Simulation summary

compound, space group, case, method, remark, result, measured
PtAlIn, "P4/nmm, #129", +2.25% uniaxial strain along [100], DFT (LDA), -, density of states within about 0.2 eV of the Fermi energy 0.391 states/eV per atom, -
WN, "P63mc, #186", -, DFT-PBEsol, -, density of states within about 0.4 eV of the Fermi energy 0.395 states/eV per atom, -
Ti6CoPd, Pm-3, -, DFT-HSE06, -, calculated energy gap 0.00 eV, -
La4WAs2Te, "P2/m, #10", -, DFT-r2SCAN, -, bulk modulus B 62 GPa, -
In5AlP4Sb2, "Pmm2, #25", -, PET-OMat-S (machine-learned potential), -, volume per atom 28.5 A^3/atom, -
C4H8N10O8, "P-1, #2", at 4.5 GPa, HSEsol, -, calculated smallest direct gap 3.704 eV; mh* (harmonic average over directions) 3.126 m_e, -
C8H9NOS, "P-1, #2", at 3 GPa, DFT (LDA), -, mh* (harmonic average over directions) 2.220 m_e, -
Mg2Hg6S5Se3, "P3m1, #156", +2.4% biaxial strain in the (11-20) plane, DFT-r2SCAN, -, unit-cell edge length a 4.275 Å; lattice constant c 28.10 Å; density ρ 6.321 g cm⁻³; average nearest-neighbor distance 2.568 Å; minimum first-shell coordination distance d_min of Se 2.577 Å; longest center-to-vertex distance in the Se coordination polyhedron 2.699 Å, -
Hf6ZrTiN2, "P4/mmm, #123", -, DFT (LDA), -, density of states within about 0.2 eV of the Fermi energy 0.866 states/eV per atom, -
Pt2CoAl2, I4/mmm, -, PBEsol+SOC, -, net spin moment 0.34 μB per atom, -
PbBPO5, "P3121, #152", -, DFT-r2SCAN, -, volume per atom 11.9 A^3/atom, volume 11.55 Å³/atom (diffraction)
Nb2Ag, "P4/nmm, #129", -, SevenNet-l3i5 (machine-learned potential), -, bulk modulus B 131 GPa, -
CuZnAs, "P63mc, #186", -3% biaxial strain in the (11-20) plane, DFT-PBEsol, -, density of states within about 0.2 eV of the Fermi energy 0.084 states/eV per atom; E_strain 13.64 meV atom⁻¹; mean biaxial stress (tension positive) -4.386 GPa, -
YCoGa5, P4/mmm, -, r2SCAN+rVV10, -, density of states within about 0.2 eV of the Fermi energy 0.252 states/eV per atom, -
Ru3PtNiAl5, "P4mm, #99", -, DFT-r2SCAN, -, volume per atom 13.2 A^3/atom, -
Sc3As2Se, "P-3m1, #164", -, MS1, -, density of states within about 0.2 eV of the Fermi energy 0.273 states/eV per atom, -
UFe2P2, P4/nmm, "+1.5% biaxial strain in the (001) plane, other dimensions held", DFT-PBEsol, -, lowest zone-center optical phonon frequency (negative if imaginary) 67.82 cm-1, -
Ga4Al2P3As3, "Pm, #6", "+3.6% uniaxial strain along [100], other dimensions held", DFT-r2SCAN, -, average nearest-neighbor distance 2.411 Å; minimum first-shell coordination distance d_min of As 2.450 Å; longest center-to-vertex distance in the As coordination polyhedron 2.503 Å, -
Fr2PdH4, I4/mmm, -, DFT-PBEsol, -, formation energy per atom -0.27 eV/atom, -
CuSnSb2, "I-42d, #122", -, DFT-r2SCAN, -, density of states within about 0.2 eV of the Fermi energy 0.510 states/eV per atom, -
NiAs-type MgTe, "P63/mmc, #194", +2% uniaxial strain along [11-20], DFT-r2SCAN, -, "mh* (harmonic average over directions) 0.339 m_e; E_strain 2.055 meV atom⁻¹; uniaxial stress (+ tensile, − compressive) 1.236 GPa", -
PdSn, "P6/mmm, #191", -, vdW-DF-cx, doubtful: it includes the strain energy of another functional's geometry, formation energy per atom -0.43 eV/atom, -
Sc6AsN5, "P31m, #157", "+1% biaxial strain in the (0001) plane, other dimensions held", DFT (LDA), doubtful: it relaxed to a cell whose proportions differ from the given one's by over 8%, E_strain 3.075 meV atom⁻¹; mean biaxial stress (tension positive) 3.241 GPa, -
Ga6Al2P5Sb3, "R3m, #160", +1.6% biaxial strain in the (11-20) plane, PET-OMAD-S (machine-learned potential), -, E_strain 4.660 meV atom⁻¹; mean biaxial stress (tension positive) 1.969 GPa, -